Measurements on unstrained CaTe (Fm-3m) find an optical gap of 4.1 eV. With r2SCAN meta-GGA, we obtain for B1 CaTe (ε = +2% along [001], all other strain components zero) a calculated E_gap of 2.0 eV.
In the lab, BN (P-6m2) shows an optical gap of 6.04 eV (deep-UV cryogenic micro-photoluminescence of the exciton). Calculations on BN in No. 187 with GW (G0W0 from PBE) yield a calculated E_gap of 6.0 eV.
In the lab, unstrained CsAu (Pm-3m) shows an optical gap of 2.6 eV (optical absorption). With HSE06@PBE, we obtain for CsCl-type CsAu (uniaxial strain ε = +1.2% along [001]) a calculated E_gap of 1.2 eV.
With GGA-PBEsol, we obtain for TaNb2C3 in No. 164 (fixed TaNb2N3 cell) a calculated E_gap of 0.0 eV.
Experiment gives NiAs2 (β, rammelsbergite, marcasite type, Pnnm) a band gap of 0.05 eV (ceramic, thermal gap, approximate, from data at 400-500 K, resistivity vs temperature). Calculations on NiAs2 in No. 15 with r2SCANh (remark: doubtful: the k-points may have missed a band edge, or a crossing of bands) yield a calculated E_gap of 1.0 eV.
Calculations on Sr2Hf2O5Te in No. 97 (pressure: 4 GPa) with rev-vdW-DF2 yield a calculated E_gap of 1.8 eV.
Calculations on HfTi2TaSi8 in No. 6 with WC yield a calculated E_gap of 0.0 eV.
Measurements on unstrained ZnO (P63mc) find a band gap of 3.44 eV. With HSE06@PBE, we obtain for B4 ZnO (strained +4.5% in shear between [11-20] and [0001]) a calculated E_gap of 2.6 eV.
Calculations on Mg2CdZnSe4 in No. 8 with r2SCANh yield a calculated E_gap of 2.6 eV.
With HSE06@PBE, we obtain for Ge2Sn2S3Se in No. 8 (remark: doubtful: the step to a band edge, which was taken from another method's bands, may not hold here) a calculated E_gap of 0.0 eV.
In experiments on unstrained InSb (F-43m), the band gap is 0.16 eV. With GGA-PBE, we obtain for wurtzite InSb (-1.5% (0001) biaxial strain) a calculated E_gap of 0.0 eV.
With rSCAN, we obtain for a sheet of WMoSe4 a calculated E_gap of 1.7 eV.
With GGA-PBEsol, we obtain for Ir2Sb in No. 225 a calculated E_gap of 0.0 eV.
With HSE06@PBE, we obtain for MgLu2S4 in No. 122 a calculated E_gap of 3.4 eV.
Calculations on a sheet of TiSnSSe3 (uniaxial strain of -2% parallel to the shortest primitive vector) with GGA-PBE yield a calculated E_gap of 0.0 eV.
Calculations on Mg2AsI in R3m (+3% biaxial strain in the (0001) plane) with HSE06@PBE yield a calculated E_gap of 1.4 eV.
Calculations on Cd2Sn2AsP3 in No. 42 with HSE03 yield a calculated E_gap of 0.3 eV.
Calculations on W2Mo2S3Te5 in No. 6 (-3.6% (001) biaxial strain) with DFT-LDA (remark: doubtful: the gap is so narrow that the bands may be crossed or inverted) yield a calculated E_gap of 0.0 eV.
Calculations on a sheet of Sb2S3 (isotropic in-plane strain of -1%) with HSE06 hybrid DFT yield a calculated E_gap of 1.1 eV.
With PBE+D3(BJ), we obtain for Cs2AuInBr6 in No. 225 (pressure: 2 GPa) a calculated E_gap of 0.0 eV.
With DFT-LDA, we obtain for V4WCN4 in P3m1 (on the lattice of Nb4WCN4) a calculated E_gap of 0.0 eV.
Calculations on Ta2NbWCo12 in No. 139 (+0.8% (001) biaxial strain) with GGA-PBEsol yield a calculated E_gap of 0.0 eV.
With HSE06@PBE, we obtain for GaB2P3 in No. 36 (-1.2% (100) biaxial strain) a calculated E_gap of 1.0 eV.
Calculations on InGa3Te2Se2 in No. 156 (-1% (0001) biaxial strain) with HSE06@PBE yield a calculated E_gap of 1.1 eV.
Calculations on Ga2Al2AsP3 in No. 42 with HSE06@PBE yield a calculated E_gap of 2.1 eV.
Calculations on AgLiMnS2 in No. 119 (fixed AgLiZnS2 cell) with GGA-PBEsol yield a calculated E_gap of 0.0 eV.
When ZrSiO4 (I41/amd) is measured, the band gap is 7.1 eV (estimate from synchrotron-excited luminescence spectra). With mBJ, we obtain for ZrSiO4 in No. 65 a calculated E_gap of 2.7 eV.
With GGA-PBEsol, we obtain for In2GaAlAs4 in Pm a calculated E_gap of 0.2 eV.
With HSE06@PBE, we obtain for PbZrO3 in P4mm a calculated E_gap of 3.2 eV.
Calculations on Li4RuIrO6 in No. 5 (+1.6% (010) biaxial strain) with GGA-PBEsol yield a calculated E_gap of 0.0 eV.
With GGA-PBEsol, we obtain for Li2F in No. 164 (fixed Ag2F cell) a calculated E_gap of 0.0 eV.
With GGA-PBE, we obtain for Li2CuW2O8 in P-1 (+1.5% uniaxial strain along [100]) a calculated E_gap of 0.6 eV.